Computed values

| compound | symmetry | case | method | remark | result | experimental value |
|---|---|---|---|---|---|---|
| NaBa2Fe2N3 | No. 15 | - | MVS | - | largest local magnetic moment (spin contribution) 2.941 μ_B | - |
| LaPdIn2Si | No. 107 | applied [001]–[100] shear of +3.6% | MVS | - | electronic DOS in a window of about ±0.2 eV centered on the Fermi energy 0.274 states/eV per atom | - |
| Sr2Fe4GeP3 | No. 38 | - | r2SCAN+rVV10 | doubtful: it includes the strain energy of another functional's geometry | heat of formation -0.58 eV/atom | - |
| NbPt | P2/m | - | SCAN | - | electronic DOS in a window of about ±0.2 eV centered on the Fermi energy 0.450 states/eV per atom | - |
| Fe2Pt5Zn | No. 139 | AFM, alternating (100) planes | DFT-HSE06 | doubtful: it includes the strain energy of another functional's geometry | energy relative to the ferromagnetically initialized state 22.76 meV per Fe atom | - |
| Sc2Ni2Ge3 | No. 63 | ε_biax = -1% in the (001) plane | PET-OMat-S (machine-learned potential) | - | strain energy per atom 2.068 meV per atom; average of the two in-plane principal stresses (tension taken as positive) -2.098 GPa | - |
| BaTa2S6 | No. 12 | - | PET-OMat-S (machine-learned potential) | without LO-TO splitting | top zone-centre optical mode 421 cm^-1 | - |
| AlYAg2 | Fm-3m | - | OFR2 | - | electronic DOS in a window of about ±0.2 eV centered on the Fermi energy 0.363 states/eV per atom; avg. Fermi velocity vF 6.901 10⁵ m/s | - |
| NaCuIn2Se2Te2 | No. 5 | - | DFT (LDA) | - | mh* (harmonic average over directions) 0.149 m_e | - |
| AlGa3Ge4O14 | P1 | - | DFT-PBEsol | - | a-axis length 5.352 Å; unit-cell edge length b 5.391 Å; c-axis length 9.834 Å; density 4.741 g cm⁻³; avg. NN distance rNN 1.759 Å | - |
| Pb4GeTe5 | I4 | - | GLLB-SC | doubtful | mh* (harmonic average over directions) 0.224 m_e | - |
| VPt3 | No. 194 | - | PBEsol+DMFT | - | largest lasting magnetic moment of any d shell in the paramagnetic regime 0.654 μ_B; max. d-shell μ_inst 1.971 μ_B; quasiparticle mass renormalisation 1.301 | - |
| W2MoSe6 | No. 187 | ε_biax = +1.5% in the (0001) plane | rev-vdW-DF2 | - | theoretical lowest direct bandgap 1.141 eV | - |
| InGaPAs | Cm | +1% uniaxial strain along [001] | DFT (LDA) | - | strain energy per atom 0.732 meV per atom; σ_uniaxial (tensile > 0) 0.979 GPa | - |
| Pb3Mg3SSe5 | P3m1 | +3% shear strain between [0001] and [1-100] | DFT-HSE06 | - | avg. NN distance rNN 2.797 Å; minimum distance from Pb to its nearest neighbors 2.943 Å; largest Pb–ligand distance in the first coordination shell 3.083 Å | - |
| BaSrTiRuO6 | No. 216 | +3% axial strain in the [111] direction | r2SCAN+D3(BJ) | - | volume per atom 12.5 Å³ per atom | - |
| Sn2SeTe | - | sheet, +1.2% biaxial strain in its plane | HSE12 | - | theoretical lowest direct bandgap 1.112 eV | - |
| MoRh | No. 51 | - | AM05 | doubtful: it includes the strain energy of another functional's geometry | heat of formation -0.20 eV/atom | - |
| Ba2SbTaO6 | No. 12 | - | BLYP | doubtful | CBM effective mass 0.48 m_e | - |
| delafossite ScCuO2 | No. 166 | ε_biax = +4.5% in the (0001) plane | DFT-r2SCAN | - | theoretical band gap 2.50 eV | unstrained ScCuO2 (3-layer polytype, R-3m): optical gap = 3.88 eV (powder, UV-vis absorption spectra) |
| CH3N3O2S | No. 2 | P = 0.5 GPa | rVV10 | - | theoretical band gap 3.77 eV | - |
| Co3Zn2Al | No. 139 | - | DFT-PBEsol | - | electronic DOS in a window of about ±0.4 eV centered on the Fermi energy 1.179 states/eV per atom | - |
| CaLaIr4As4 | No. 123 | ε_biax = +3% in the (001) plane | DFT-PBEsol | - | volume per atom 19.1 Å³ per atom | - |
| WRu4 | No. 87 | - | DFT-PBEsol | - | volume per atom 13.8 Å³ per atom | - |